Computed values

Q: What does vdW-DF2 give for Ga2TeSe (space group P-6m2, #187) (+1.2% strain applied along the [11-20] axis)?
A: The volume is 31.7 Å³/atom.

Task: estimate the r²SCAN result for wurtzite AlP (ε_biax = +2% in the (0001) plane).
Answer: volume 21.1 Å³/atom

Q: What does BEEF-vdW give for Ge2SSe2Te (space group P3m1, #156)?
A: The volume is 25.3 Å³/atom.

Q: What does SOGGA give for CdGa4Bi4Te (space group R3m)?
A: The volume is 31.8 Å³/atom.

Q: What does PBEsol give for PbCdSe2 (space group Pmc21)?
A: The volume is 31.7 Å³/atom.

Task: estimate the r2SCAN+D3(BJ)-ATM result for Mg2SO (space group Cmmm) (+1.8% shear strain between [010] and [100]).
Answer: static permittivity 6.4

Q: What does r2SCAN-L give for V7Rh intermetallic (space group Im-3m, #229)?
A: The density of states within about 0.2 eV of the Fermi level is 1.292 states/eV per atom.

Task: estimate the HSE06 result for TiTaGe (space group P4/nmm).
Answer: energy of formation -0.51 eV/atom

Task: estimate the r²SCAN result for Fe (space group Fm-3m, #225) (remark: doubtful).
Answer: volume 9.9 Å³/atom
Measurements on it find a volume of 11.58 Å³/atom (diffraction).

Q: What does r²SCAN give for Nb2CdC (space group P63/mmc)?
A: The phonon-limited resistivity at 300 K is 50.3 μΩ cm.

Task: estimate the r2SCAN50 result for Al4P2AsSb (space group R3m, #160) (ε_biax = -1.5% in the (0001) plane).
Answer: calculated smallest direct gap 3.704 eV

Task: estimate the PBEsol result for MgHg4Se4Te (space group I-4m2) (+2.4% biaxial strain in the (001) plane).
Answer: energy relative to the unstrained cell 3.942 meV/atom and mean in-plane stress, positive in tension 0.884 GPa